Compound & Space group & System & Theory & Remark & V/N [Å³ per atom] & experiment \\
\hline
rhombohedral AlGaPdLa & R3m & - & r2SCAN & - & 21.8 & - \\
Cu3Au-type SnPt$_{3}$ & - & ε$_{biax}$ = -0.5% in the (111) plane & SCAN & - & 15.7 & unstrained SnPt3 (Pm-3m): volume = 16.00 Å³/atom (diffraction) \\
anatase HfO$_{2}$ & I4$_{1}$/amd & at 3 GPa & optB88-vdW & - & 14.0 & HfO2 (P21/c) at ambient pressure: volume = 11.53 Å³/atom (diffraction) \\
monoclinic Cu$_{10}$PtCo & C2/m & at 1.5 GPa & EAM (force field) & - & 11.5 & - \\
trigonal K$_{3}$H$_{2}$F & P$\bar{3}$m1 & - & vdW-DF-cx & - & 21.3 & - \\
cubic Cu$_{3}$Ta & Pm$\bar{3}$m & - & rev-vdW-DF2 & - & 13.7 & - \\
tetragonal CsHSe & I4mm & - & r2SCAN+rVV10 & - & 35.7 & - \\
Cu5Ag & P-6m2 & - & r2SCAN & - & 12.6 & - \\
cubic HfCa$_{6}$Se$_{2}$S$_{6}$ & Fm$\bar{3}$m & - & rev-vdW-DF2 & - & 24.6 & - \\
tetragonal GaBAs$_{2}$ & P$\bar{4}$m2 & - & r2SCAN & - & 18.0 & - \\
monoclinic La$_{6}$Sb$_{3}$Se$_{2}$S & C2/m & under uniaxial strain of -1.5% in the [010] direction & r2SCAN & - & 31.2 & - \\
Hf2Sn2SeS & P4mm & - & r2SCAN & - & 21.0 & - \\
3R-MoSe$_{2}$ & R3m & - & GFN1-xTB (tight binding) & doubtful: it relaxed to a cell whose proportions differ from the given one's by over 8% & 20.2 & - \\
cubic CsO$_{4}$I & F$\bar{4}$3m & - & LDA & - & 21.7 & CsO4I (Pnma): volume = 21.20 Å³/atom (diffraction) \\
hexagonal NiCeAs & P6$_{3}$/mmc & - & SevenNet-0 (machine-learned potential) & - & 19.4 & - \\
Ti4PdHg & P4/mmm & - & HSE06 & - & 16.9 & - \\
cubic SnAgLa$_{2}$ & Fm$\bar{3}$m & - & r2SCAN & - & 29.5 & - \\
orthorhombic Mn$_{2}$BeO$_{3}$ & Imm2 & - & PBEsol & not the ground state & 10.7 & - \\
hexagonal SnTaCu & P6$_{3}$/mmc & - & PBEsol & - & 16.5 & - \\
rhombohedral Ge$_{5}$SSe$_{3}$Te & R3m & - & HSE06 & - & 23.6 & - \\
hexagonal Sn$_{2}$Al$_{3}$AgCa$_{3}$ & P$\bar{6}$2m & - & r2SCAN & - & 23.4 & - \\
tetragonal Mg$_{3}$BN$_{3}$ & P4/mmm & - & MS0 & - & 10.6 & Mg3BN3 (P63/mmc): volume = 12.46 Å³/atom (diffraction) \\
tetragonal Ru$_{5}$TaSi$_{4}$ & P4/mmm & - & r2SCAN+SOC & - & 13.0 & - \\
In3Al2P2Sb3 & R3m & - & GAM & - & 30.4 & - \\
orthorhombic AlIn$_{2}$BAs$_{4}$ & Amm2 & ε$_{biax}$ = +2.25% in the (001) plane & N12 & - & 23.0 & - \\
hexagonal Pt$_{6}$ZrSi$_{4}$ & P$\bar{6}$m2 & - & PBEsol & - & 15.1 & - \\
post-perovskite MgGeO$_{3}$ & - & ε$_{biax}$ = -1% in the (100) plane & PBEsol & - & 9.0 & unstrained MgGeO3 (C2/c): volume = 10.88 Å³/atom (293 K, diffraction) \\
monoclinic Al$_{4}$PtIr & C2/m & - & r2SCAN+SOC & - & 14.3 & - \\
Al2RuPd & Fm-3m & - & r2SCAN & - & 13.5 & - \\
tetragonal AlAg$_{3}$ & I4/mmm & - & MS-PBEl & - & 16.5 & - \\
InGa2AlPN3 & Pmm2 & - & r2SCAN & - & 14.2 & - \\
ZrCoZn & Cmcm & -1.6% uniaxial strain along [001] & LDA & - & 14.4 & - \\